## SnGe2SiSe8 (space group P2)
DD-r2SCANH results
theoretical maximum bandgap in the neighbourhood of the Fermi energy: 2.911 eV
theoretical energy separation between the highest filled and lowest empty states: 2.911 eV

## MoSSe (space group #156), substitutional rhenium on the molybdenum site (Re_Mo) (next to 3 S and 3 Se), 1 in 12
HSE06+D3(BJ) results
theoretical maximum bandgap in the neighbourhood of the Fermi energy: 0.439 eV
theoretical energy separation between the highest filled and lowest empty states: 0.000 eV
total spin magnetic moment of the cell: 1 Bohr magnetons
maximum local spin moment: 0.397 Bohr magnetons
measured: MoSSe (Janus 1H monolayer, P3m1): optical gap 1.75 eV (monolayer, 77 K, photoluminescence)

## MgZnO2 (space group #113), neutral antisite zinc on the magnesium sublattice (Zn_Mg) (site 2 of 2), 32-atom cell
HSE06 hybrid DFT results
theoretical maximum bandgap in the neighbourhood of the Fermi energy: 3.465 eV
theoretical energy separation between the highest filled and lowest empty states: 3.465 eV
measured: Mg0.5Zn0.5O (alloy): band gap 4.5 eV (film)

## Al7As3Sb4 (space group #160)
HSE06 hybrid DFT results
theoretical maximum bandgap in the neighbourhood of the Fermi energy: 1.131 eV
theoretical energy separation between the highest filled and lowest empty states: 1.131 eV

## Pb5S3Se2 (space group #12), substitutional bromine on the sulfur site (Br_S) (site 1 of 2), 1 in 9
HSE06 hybrid DFT results
theoretical maximum bandgap in the neighbourhood of the Fermi energy: 0.843 eV
theoretical energy separation between the highest filled and lowest empty states: 0.000 eV

## Be2Zn4SeTe5 (space group #8)
r2SCAN+rVV10+SOC results
theoretical maximum bandgap in the neighbourhood of the Fermi energy: 1.614 eV
theoretical energy separation between the highest filled and lowest empty states: 1.614 eV

## H4NI phase III, neutral hydrogen vacancy (V_H), 48-atom cell
rVV10 results
theoretical maximum bandgap in the neighbourhood of the Fermi energy: 2.907 eV
theoretical energy separation between the highest filled and lowest empty states: 0.313 eV

## In3Al3P4As2 (space group P3m1), neutral In vacancy (site 1 of 3), 36-atom cell
r2SCAN+D3(BJ) results
remark: doubtful
theoretical maximum bandgap in the neighbourhood of the Fermi energy: 1.141 eV

## BaSi4O9 (space group P-6c2), Ti substituting for Si (4-fold site), 1 in 8
DD-RSH-CAM results
theoretical maximum bandgap in the neighbourhood of the Fermi energy: 8.558 eV
theoretical energy separation between the highest filled and lowest empty states: 8.558 eV

## HgZn5S5Se (space group #156)
HSE06 hybrid DFT results
theoretical maximum bandgap in the neighbourhood of the Fermi energy: 2.021 eV
theoretical energy separation between the highest filled and lowest empty states: 2.021 eV

## wurtzite ZnSe (space group P63mc), Ru substituting for Zn, 1 in 18
TASK results
theoretical maximum bandgap in the neighbourhood of the Fermi energy: 1.182 eV
theoretical energy separation between the highest filled and lowest empty states: 0.000 eV
measured: undoped ZnSe (hexagonal, P63mc): band gap 2.79 eV

## GaAl5PAs5 (space group R3), neutral Al-on-As antisite (site 2 of 3), 24-atom cell
DFT (PBEsol) results
theoretical maximum bandgap in the neighbourhood of the Fermi energy: 0.460 eV
theoretical energy separation between the highest filled and lowest empty states: 0.000 eV

## AgZnPS4 (space group #82)
DFT (PBEsol) results
theoretical maximum bandgap in the neighbourhood of the Fermi energy: 2.304 eV
theoretical energy separation between the highest filled and lowest empty states: 2.304 eV
measured: AgZnPS4 (Pna21): optical gap 2.76 eV (at an unstated temperature)

## RbAuCl4 (space group #15), neutral chlorine vacancy (V_Cl) (2-fold site), 36-atom cell
HSE06 hybrid DFT results
theoretical maximum bandgap in the neighbourhood of the Fermi energy: 1.938 eV
theoretical energy separation between the highest filled and lowest empty states: 1.938 eV
total spin magnetic moment of the cell: 1 Bohr magnetons
maximum local spin moment: 0.377 Bohr magnetons
measured: undoped RbAuCl4 (layered ABX4 type, monoclinic, C2/c): optical gap 2.37 eV (powder absorption spectroscopy)

## Ga5Al2P7 (space group #8), neutral antisite gallium on the phosphorus sublattice (Ga_P) (site 4 of 7), 42-atom cell
r2SCAN+D4 results
remark: doubtful: the moment doesn't fit the electron count, so bands are partly filled on this k-mesh
theoretical maximum bandgap in the neighbourhood of the Fermi energy: 0.872 eV
theoretical energy separation between the highest filled and lowest empty states: 0.000 eV

## Rb3K3Pd3SiC5 (space group P31m), close pair
r2SCAN meta-GGA results
theoretical maximum bandgap in the neighbourhood of the Fermi energy: 1.193 eV
theoretical energy separation between the highest filled and lowest empty states: 1.193 eV

## CsSnFBr2 (space group #2), neutral bromine self-interstitial (Br_i), 30-atom cell
r2SCAN+rVV10 results
theoretical maximum bandgap in the neighbourhood of the Fermi energy: 2.175 eV
theoretical energy separation between the highest filled and lowest empty states: 0.611 eV

## Cd2SnO4 (space group #12), neutral antisite cadmium on the tin sublattice (Cd_Sn), 28-atom cell
DFT (PBEsol) results
remark: doubtful: the moment doesn't fit the electron count, so bands are partly filled on this k-mesh
theoretical maximum bandgap in the neighbourhood of the Fermi energy: 0.480 eV
theoretical energy separation between the highest filled and lowest empty states: 0.000 eV

## LiPVO4F (space group P-1), Mo substituting for V (site 1 of 2), 16.7% Mo
HSE12s results
theoretical maximum bandgap in the neighbourhood of the Fermi energy: 2.910 eV
theoretical energy separation between the highest filled and lowest empty states: 2.910 eV
total spin magnetic moment of the cell: 13 Bohr magnetons

## MgCdZn6S8 (space group #111), substitutional mercury on the zinc site (Hg_Zn) (site 1 of 3), 1 in 12
evGW@r2SCAN results
theoretical maximum bandgap in the neighbourhood of the Fermi energy: 3.282 eV
theoretical energy separation between the highest filled and lowest empty states: 3.282 eV

## AgCd2GaS4 (space group #31), substitutional copper on the cadmium site (Cu_Cd), 1 in 8
SOGGA results
theoretical maximum bandgap in the neighbourhood of the Fermi energy: 0.966 eV
theoretical energy separation between the highest filled and lowest empty states: 0.000 eV
measured: undoped AgCd2GaS4 (orthorhombic, Pmn21): optical gap 2.15 eV (300 K)

## B3 MgSe
HSE06 hybrid DFT results
theoretical maximum bandgap in the neighbourhood of the Fermi energy: 3.651 eV
theoretical energy separation between the highest filled and lowest empty states: 3.651 eV
measured: band gap 4.05 eV (zinc blende, 300 K)

## TaRhCuGa (space group #216), neutral tantalum vacancy (V_Ta), 32-atom cell
MS-PBEl results
theoretical maximum bandgap in the neighbourhood of the Fermi energy: 0.216 eV
theoretical energy separation between the highest filled and lowest empty states: 0.000 eV

## Ca2PbBr6, two-dimensional (2D) nanosheet
HSEsol results
theoretical maximum bandgap in the neighbourhood of the Fermi energy: 4.409 eV
theoretical energy separation between the highest filled and lowest empty states: 4.409 eV